compound, space group, system, lab value, functional, remark, result
triclinic AlSe2 (aluminum selenide), No. 2, on the lattice of AlS2, -, HSE12s, -, theoretical smallest direct gap 2.271 eV
trigonal VSnS3Se, No. 156, -, -, rVV10, -, density 4.493 g/cm³; mean distance to the nearest neighbour 2.564 Å; lattice constant a 3.505 Å; lattice constant c 23.95 Å; mean distance from the Sn site to its 6 nearest neighbours 2.683 Å
tetragonal CsRbH2 (cesium rubidium hydride), No. 123, -, -, AM05, -, formation energy -0.1 eV per atom
tetragonal Na3CrO4 (sodium chromium oxide), No. 121, -, -, r²SCAN, -, formation energy -2.0 eV per atom
Ti2Pt6B, Fm-3m, -, -, r²SCAN, doubtful: two programs disagree under PBEsol, density of states within about 0.2 eV of the Fermi level 1.058 states/eV per atom; spin polarisation near the Fermi level 82.69 %; largest spin moment on one atom 0.984 μB
RbLaS2, R-3m, -, -, evGW@r2SCAN, -, theoretical smallest direct gap 4.883 eV
LiAs3O8, C2/m, -1.5% biaxial strain in the (001) plane, -, HSE06, -, theoretical smallest direct gap 3.391 eV
triclinic C6H16CoN10O8, No. 2, +3.6% biaxial strain in the (001) plane, "unstrained C6H16CoN10O8 (P-1): volume 8.76 Å³/atom (193 K, diffraction)", r2SCAN+D3(BJ), -, volume 9 Å³ per atom
Ti2MnFeIr2Al2, P-4m2, -, -, MS0, -, volume 13 Å³ per atom
orthorhombic MgZn3O4 (magnesium zinc oxide), No. 26, -, -, PET-MAD-S 1.6 (machine-learned potential), -, volume 12 Å³ per atom
monoclinic Hf3RhCo4Ir4 intermetallic, No. 10, -, -, PBEsol, -, formation energy -0.5 eV per atom
monoclinic Ag2LaSbTe3S, No. 6, -, -, HSE06, -, volume 29 Å³ per atom
RuCoNiSi6, Imm2, at 6 GPa, -, r²SCAN, -, longest distance from Si to its first shell of neighbours 2.884 Å; change in volume -2.896 %
Hf2Ni2Au, P4/mbm, -, -, PBEsol, -, density of states within about 0.2 eV of the Fermi level 0.546 states/eV per atom
orthorhombic CrHfCN, No. 43, -, -, PBEsol+DMFT, -, largest lasting moment of a d shell in the paramagnet 2.559 μB; largest instantaneous moment of a d shell 2.923 μB
UBi2O6, P-3m1, +0.5% biaxial strain in the (0001) plane, -, PBEsol, -, volume 14 Å³ per atom
tetragonal Ta7Cr intermetallic, No. 139, -, -, r²SCAN, -, volume 17 Å³ per atom
Mn4CuTe8, F-43m, -, -, PBEsol, -, theoretical band gap 0.0 eV
cubic Ba2ZrTaO6 (barium zirconium tantalum oxide), No. 225, -, -, HSE06, -, bulk modulus 179 GPa
monoclinic Fe3Ni7 intermetallic, No. 12, -, -, MACE-MPA-0 (machine-learned potential), -, volume 11 Å³ per atom
Al5Sn3, P4/mmm, -, -, PBEsol, -, formation energy 0.1 eV per atom
tetragonal Fe5Al4Ge (iron aluminum germanide), No. 123, -, -, PBEsol, -, density of states within about 0.2 eV of the Fermi level 0.989 states/eV per atom; spin polarisation near the Fermi level -57.92 %; shear modulus (Hill average) 112.8 GPa; Young's modulus (Hill average) 283.9 GPa; elastic constant C11 302.9 GPa; elastic constant C12 146.8 GPa
tetragonal Pt2Ni2AgRu3 intermetallic, No. 107, -, -, PBEsol, -, formation energy 0.2 eV per atom
trigonal Al3BN2P2, No. 156, -, -, PBEsol, -, theoretical band gap 0.0 eV
monoclinic C10Cl8, No. 14, -, -, r2SCAN+D3(BJ), without LO-TO splitting, highest zone-center phonon frequency 1542 cm⁻¹
cubic KRbU2O6 (potassium rubidium uranium oxide), No. 225, +3% uniaxial strain along [111], -, HLE16, -, net magnetic moment 0.2 μB per atom
orthorhombic Sc2LiAgSe4 (scandium lithium silver selenide), No. 46, -, -, r²SCAN, -, volume 22 Å³ per atom
Fe2Au6Ni, C2/m, -, -, PBEsol, -, formation energy 0.1 eV per atom
W3VSe8, P-6m2, -, -, r2SCAN+D3(BJ), -, net magnetic moment 0.1 μB per atom
monoclinic SeTe, No. 12, -1% biaxial strain in the (001) plane, -, r2SCAN+D3(BJ), -, longest distance from Te to its first shell of neighbours 2.951 Å; strain normal to the (001) plane 1.045 %
Mn2GeCl6, C2/m, spins parallel, -, CAM-B3LYP, -, largest spin moment on one atom 4.540 μB
trigonal Rb2Pb2PAs, No. 156, -, -, r²SCAN, -, formation energy -0.4 eV per atom